Simulation summary

* Li3Pb2PaS6 (C2/m): r2SCAN + spin-orbit coupling band gap E<sub>g</sub> including spin-orbit coupling (r2SCAN) 1.42 eV
* KLi2Bi (Pmmn): r2SCAN+rVV10 energy separation between the two highest valence bands 0.46 eV
* RhRu<sub>4</sub>FeSc<sub>2</sub>B<sub>2</sub> (P4/mbm, no. 127): r2SCAN meta-GGA average Bader charge of Sc 1.60 e, average Bader charge of Fe 0.37 e, average Bader charge of Ru -0.60 e, average Bader charge of Rh -0.59 e, average Bader charge of B -0.28 e
* C<sub>36</sub>H<sub>44</sub> (P-1, no. 2): r2SCAN+rVV10 atomic volume 8.0 Å3/atom; vs experiment: volume 8.29 Å³/atom (100 K, diffraction)
* Pt<sub>2</sub>Pd<sub>2</sub>Ni (R-3m, no. 166): r2SCAN meta-GGA bare Drude plasma energy 6.59 eV, smallest principal Drude plasma energy ħω_p 4.08 eV, plasmonic figure of merit −ε′/ε″ at 633 nm 0.78, opaque-surface solar absorptance α<sub>sol</sub> 26 %, visible transmittance T<sub>vis</sub> at a film thickness of 10 nm 21 %, energy width ΔE of the hyperbolic window 0.00 eV
* Gd<sub>2</sub>Si<sub>2</sub>O<sub>7</sub> (P2<sub>1</sub>/c, no. 14): r2SCAN meta-GGA second-order elastic constant C<sub>46</sub> 15.0 GPa
* BaSr2Cd4 (Immm): r2SCAN meta-GGA reflectance (λ = 450 nm) 52 %, reflectance (λ = 550 nm) 64 %, reflectance (λ = 633 nm) 68 %, reflectance (λ = 650 nm) 69 %
* Ga<sub>5</sub>Ir (I4/mcm, no. 140): r2SCAN meta-GGA atomic volume 16.9 Å3/atom
* Al<sub>2</sub>ScGe<sub>2</sub> (P-3m1, no. 164): r2SCAN meta-GGA avg. Bader vol. (Sc) 12.3 Å^3, avg. Bader vol. (Al) 8.5 Å^3, avg. Bader vol. (Ge) 33.2 Å^3
* CuTl<sub>2</sub>Br<sub>4</sub> (P4/mmm, no. 123): r2SCAN+U+rVV10 electric field gradient V<sub>zz</sub> at Br 24.9 ×10²¹ V/m², bromine electric field gradient (EFG) asymmetry parameter 0.22, Br quadrupolar coupling magnitude 186 MHz, highest ν<sub>NQR</sub>(Br) 93.7 MHz
* Na3SmSc2Te6 (C2/m): r2SCAN+rVV10 atomic volume 29.7 Å3/atom
* ZrSe (P6<sub>3</sub>/mmc, no. 194): r2SCAN meta-GGA K<sub>0</sub> 125 GPa